Computed values

crystal & symmetry & system & experiment & theory & remark & result \\
\hline
α-argentic fluoride & - & +2% equibiaxial strain in (001) & unstrained AgF2 (alpha-AgF2, Pbca): band gap = 2.2 eV (ceramic, spectroscopic ellipsometry) & r²SCAN+D3(BJ) & - & computed band gap 0.00 eV \\
Ga2B2N3As & Pmm2 & - & - & LDA & - & mean electron mass 0.51 m_e \\
HfWV2S8 & P2/m & - & - & MACE-MPA-0 (machine-learned potential) & without LO-TO splitting & top optical phonon 384 cm-1 \\
BaCd2P2 & P-3m1 & (11-20)-plane biaxial strain: +1%, cell clamped out of plane & unstrained BaCd2P2 (P-3m1): band gap = 1.46 eV (powder, photoluminescence) & PBE0 & - & computed band gap 1.80 eV \\
Sc2InN3 & Immm & [100]–[010] shear strain: +4.5% & - & PBEsol & - & lowest optical phonon at the zone centre (negative if imaginary) 132.8 cm⁻¹ \\
HgNbSeS2 & - & sheet & - & PBEsol & - & mean distance to the nearest neighbour 2.334 Å; height between the outermost atoms 5.886 Å; lattice constant a 6.175 Å; lattice constant b 6.525 Å; mean distance from the Nb site to its 3 nearest neighbours 2.297 Å \\
MgPb & Pmma & uniaxially strained by -1% along [010] & - & PBE & doubtful & energy relative to the unstrained cell 0.248 meV/atom \\
ScInCS & P3m1 & - & - & vdW-DF-cx & - & lowest optical phonon at the zone centre (negative if imaginary) 75.07 cm⁻¹ \\
WMoS4 & P-6m2 & - & - & vdW-DF-cx & doubtful: it includes the strain energy of another functional's geometry & energy of formation -1.07 eV/atom \\
VCo2Al & Fm-3m & - & - & SevenNet-l3i5 (machine-learned potential) & without LO-TO splitting & top optical phonon 241 cm-1 \\
LiSbS2 & I4_1/amd & - & - & PET-MAD-S 1.6 (machine-learned potential) & - & energy relative to the R3m structure -117.1 meV/atom \\
Ti6GaAs & P-6m2 & +1% equibiaxial strain in (0001) & - & SevenNet-l3i5 (machine-learned potential) & - & energy relative to the unstrained cell 1.531 meV/atom; mean in-plane stress, positive in tension 1.490 GPa \\
Co2PtNiSi4 & Pm & -2% equibiaxial strain in (001) & - & PBEsol & - & longest distance from Co to its first shell of neighbours 2.838 Å; strain normal to the (001) plane 1.848 % \\
BaSrTa2O6 & Amm2 & uniaxially strained by +0.8% along [100] & - & PET-MAD-S 1.6 (machine-learned potential) & - & volume 13.4 Å³/atom \\
zinc(II) chloride (ZnCl2) & - & 2D sheet, ε_biax = +1% in plane & - & PBE & - & electron affinity 3.52 eV \\
GeTaVS6 & - & 2D sheet, uniaxial strain of +3% in the sheet plane, transverse to the shortest primitive vector & - & PBEsol & - & ionization energy 5.60 eV \\
Ca3In2As4 & Pnnm & -1.5% equibiaxial strain in (010) & - & PBEsol & doubtful: the gap is so narrow that the bands may be inverted & mean electron mass 0.05 m_e \\
ZrTiN2 & R-3m & - & - & LDA & - & energy of formation -2.14 eV/atom \\
Fe & Fm-3m & - & Fe (α, Im-3m): bulk modulus = 170 GPa & EAM (force field) & - & bulk modulus 117 GPa \\
Zn2SSe & P3m1 & - & - & PBEsol+U & - & volume 19.9 Å³/atom \\
Ga4PAs3 & I-42m & (001)-plane biaxial strain: -4.5%, cell clamped out of plane & Ga4PAs3 (alloy, F-43m): band gap = 1.72 eV (film, photoluminescence) & HSE06@PBE & - & computed smallest direct gap 1.908 eV \\
LaIr3Si2 & P6/mmm & - & - & RPBE & - & density of states within about 0.2 eV of the Fermi level 0.315 states/eV per atom \\
zinc tetraphosphide (ZnP4) & P4_12_12 & uniaxially strained by -2.4% along [100] & - & PBEsol & - & hole mass (harmonic mean over directions) 0.559 m_e; energy relative to the unstrained cell 2.975 meV/atom; uniaxial stress, positive in tension -2.125 GPa \\
cupric selenide (CuSe) & P4/nmm & - & - & LDA & - & density of states within about 0.2 eV of the Fermi level 0.648 states/eV per atom \\